ordered CdSe0.5Te0.5 (P3m1); PBE0@PBE; calculated VBM–CBM gap: 1.66 eV
SnSi5C6 (P3m1); DFT (LDA); calculated VBM–CBM gap: 0.75 eV
ordered TaAs0.5P0.5 (Imm2), -0.75% isotropic strain within the (001) plane; PBE+SOC; calculated VBM–CBM gap: 0.00 eV
ordered Mg0.25Zn0.75O (Cm), uniaxial [001] strain of +1%; HSE06@PBE; calculated VBM–CBM gap: 3.11 eV; vs experiment: Mg0.25Zn0.75O (alloy, P63mc): band gap 3.83 eV (film, optical absorption)
HfTa2Nb3C6 (Cm), +3% isotropic strain within the (100) plane; DFT-PBE; calculated VBM–CBM gap: 0.00 eV
RuIr3Ni2 (P3m1); DFT-r2SCAN; calculated VBM–CBM gap: 0.00 eV
CdIn2Te4 (C2); HSE06@PBE; calculated VBM–CBM gap: 1.53 eV; vs experiment: CdIn2Te4 (I-4): band gap 1.27 eV (optical absorption)
MgZn5O6 (P3m1), +3% biaxial strain in the (10-10) plane; HSE06@PBE; calculated VBM–CBM gap: 2.61 eV
Sr2NbZrO6 (P4/mmm), P = 5 GPa; AM05; calculated VBM–CBM gap: 0.00 eV
Sr2ZnN2 (I4/mmm), +1% isotropic strain within the (100) plane; HSE06@PBE; calculated VBM–CBM gap: 1.66 eV
ordered In0.5GaAl0.5O3 (Cm), +1.5% isotropic strain within the (001) plane; HSE06@PBE; calculated VBM–CBM gap: 3.94 eV
LuCoC2 (Amm2); DFT-PBEsol; calculated VBM–CBM gap: 0.00 eV; vs experiment: band gap 0 eV (a metal, no gap)
cubic GeTe; DFT (LDA); calculated VBM–CBM gap: 0.16 eV; vs experiment: GeTe (amorphous): optical gap 0.52 eV (298 K, photon energy where absorption coefficient is 100 cm-1)
BaI2 (Fm-3m); HSE06@PBE; calculated VBM–CBM gap: 4.46 eV
Ge2HfSiO6 (I4mm), P = 6 GPa; DFT-PBEsol; calculated VBM–CBM gap: 1.59 eV
Na2LiGa3S3Se3 (P31c); WC; calculated VBM–CBM gap: 0.90 eV
Sn3Se5S, nanosheet, in-plane strain: +1%, biaxial; DFT (LDA); calculated VBM–CBM gap: 0.85 eV
TiGe (P63mc), with the lattice vectors of SnGe; DFT-HSE06; calculated VBM–CBM gap: 1.09 eV
TaNb2 (Fmmm), -1.6% isotropic strain within the (001) plane; DFT-PBE; calculated VBM–CBM gap: 0.00 eV
MnFeP2Se6, nanosheet; DFT-HSE06; calculated VBM–CBM gap: 0.00 eV
Cs2LiBiCl6 (Fm-3m), P = 4 GPa; WC; calculated VBM–CBM gap: 3.50 eV
LaYO3 (P3m1), on the lattice of LaScO3; GW (G0W0 from PBEsol); calculated VBM–CBM gap: 5.86 eV
Hf4SSe5Te2 (P3m1); DFT-r2SCAN; calculated VBM–CBM gap: 0.00 eV
Na2WO4 (Fd-3m), +2.4% isotropic strain within the (001) plane; HSE06@PBE; calculated VBM–CBM gap: 6.34 eV